DFT results

Experimentally, SrGeP2O8 (C2/c) has a volume of 12.17 Å³/atom (293 K, diffraction). At the r2SCAN meta-GGA level, SrGeP2O8 [C2/m] shows a volume of 12.2 Å³/atom.
According to r2SCAN+D3(BJ), In2SSe5Y2 [Cm] (-1.5% uniaxial strain along [001]) has an energy relative to the unstrained cell of 1.175 meV/atom and a uniaxial stress, positive in tension of -0.877 GPa.
According to r2SCAN meta-GGA, Ag2CuKO2 [I4/mmm] (on the lattice of KNa2CuO2) has a calculated band gap of 0.00 eV.
At the r2SCAN meta-GGA level, AlRh2Zn [Fm-3m] shows a volume of 13.2 Å³/atom.
At the PET-OMat-S (machine-learned potential) level, NbSi4GeC4 [Cm] shows a lowest optical phonon at the zone centre (negative if imaginary) of 100.7 cm⁻¹.
According to r2SCAN meta-GGA, Al3PtZr2 [P3m1] (on the lattice of Ti2PtAl3) has a density of states within about 0.2 eV of the Fermi level of 0.711 states/eV per atom.
At the r2SCAN0 level, Be2SSe4Zn3 [R3m] (at 6 GPa) shows a calculated smallest direct gap of 4.357 eV.
At the DFT (PBEsol) level, Al4Ba2Ca2Ga3In [I4mm] shows a calculated band gap of 0.00 eV.
According to PET-OMat-S (machine-learned potential), LuZn2In [Fm-3m] has a formation energy of -0.26 eV/atom.
According to evGW@r2SCAN, SiH3Br [Cmc21] (at 2 GPa) has a calculated smallest direct gap of 8.185 eV.
Experiment gives unstrained GaAs0.5Sb0.5 (alloy, F-43m) a band gap of 0.81 eV. At the HSE06 hybrid DFT level, AsGa2Sb [P3m1] (-1.2% uniaxial strain along [11-20]) shows a calculated smallest direct gap of 0.172 eV, an energy relative to the unstrained cell of 1.456 meV/atom and a uniaxial stress, positive in tension of -1.466 GPa.
According to rVV10, HInSe [P1] (remark: doubtful: the differences between the cells may be largely numerical noise or rounding; without LO-TO splitting) has a highest zone-center phonon of 4265 cm-1.